[DFT-LDA] Na2CuPS4 (I-4, no. 82): V/N = 19.6 Å^3/atom
[DFT (PBEsol)] Sr2Zn (I4/mcm, no. 140): V/N = 36.6 Å^3/atom
[DFT (PBEsol)] rhombohedral KNbO3, -0.75% uniaxial strain along [1-100]: V/N = 12.8 Å^3/atom [measured: unstrained KNbO3 (P4mm): volume 12.98 Å³/atom (diffraction)]
[r²SCAN+rVV10] ScAgHfS4 (Imma, no. 74): V/N = 21.6 Å^3/atom
[r2SCAN meta-GGA] Ti3CuAl2 (P3m1, no. 156): V/N = 15.9 Å^3/atom
[SevenNet-l3i5 (machine-learned potential)] rock-salt InN (Fm-3m, no. 225), +1.5% uniaxial strain along [110]: V/N = 13.2 Å^3/atom [measured: unstrained InN (P63mc): volume 15.39 Å³/atom (diffraction)]
[HSE12] CsAg2ScP2O8 (P-3m1, no. 164): V/N = 13.9 Å^3/atom
[HSE06 hybrid DFT] LaFeMoC2 (I-4m2, no. 119): V/N = 13.4 Å^3/atom
[rev-vdW-DF2] Cd5ZnSe4Te2 (Cm, no. 8): V/N = 30.8 Å^3/atom
[MACE-MPA-0 (machine-learned potential)] AlB2-type MgB2 (P6/mmm, no. 191): V/N = 9.5 Å^3/atom [measured: volume 9.68 Å³/atom (diffraction)]
[r2SCAN meta-GGA] HfZrO4 (Pmn21): V/N = 10.0 Å^3/atom
[r2SCAN meta-GGA] Ca2Ga3Al (Cm): V/N = 21.3 Å^3/atom
[MACE-MPA-0 (machine-learned potential)] MoWAu10 (C2/m, no. 12): V/N = 17.7 Å^3/atom
[MACE-MPA-0 (machine-learned potential)] ZnHfO3 (Pnma, no. 62): V/N = 11.6 Å^3/atom
[HSE12s] CuAl2-type Zr2Ni: V/N = 18.3 Å^3/atom [measured: volume 18.47 Å³/atom (diffraction)]
[SG4] KZrF5 (Immm, no. 71), -1.5% biaxial strain in the (001) plane: V/N = 20.1 Å^3/atom [measured: unstrained KZrF5 (P-1): volume 13.64 Å³/atom (293 K, diffraction)]